formula  space group  case  method  remark  result  experimental value
anti-NiAs-type RhB  -  -  DFT-PBEsol  -  frequency of the lowest Γ-point optical mode (negative values denote imaginary frequencies) 213.6 cm-1  -
BeMg2O3  Imm2, no. 44  -  DFT-r2SCAN  -  formation energy -2.8 eV/atom  -
Al3NP2  P-4m2, no. 115  [001] axis strained uniaxially by +3%  DFT-r2SCAN  -  frequency of the lowest Γ-point optical mode (negative values denote imaginary frequencies) 101.3 cm-1; average lattice thermal conductivity at room temperature 33.11 W/mK; lattice thermal conductivity perpendicular to the c axis at room temperature 37.90 W/mK; κL,c(300 K) 23.54 W/mK; orientation-averaged phonon thermal conductivity at room temperature for isotopically pure material 33.12 W/mK  -
VRuCuZn  F-43m, no. 216  -  DFT-PBEsol  -  volume 13 Å^3/atom  -
K2ThCu2S4  C2/m, no. 12  at 1.5 GPa  DFT-PBEsol  -  calculated lowest direct bandgap 0.892 eV  K2ThCu2S4 (C2/m) at ambient pressure: band gap 2.17 eV (optical measurement)
L12-ordered Ni3Co  -  +2.4% (001) biaxial strain, out-of-plane dimension fixed  r²SCAN+rVV10  doubtful: the cells may be in different spin or electronic states, so their differences needn't come from the stated change  net magnetic moment μ 1.1 μB per atom  unstrained Ni3Co (Fm-3m): saturation moment per atom 0.9 μB (extrapolated to 0 K and infinite field, magnetic induction)
BaCaMg  I4mm, no. 107  at the lattice parameters of BaCaZn  DFT-HSE06  -  calculated energy band gap 0.0 eV  -
SrS2  Immm  -  DFT-HSE06  -  volume 27 Å^3/atom  -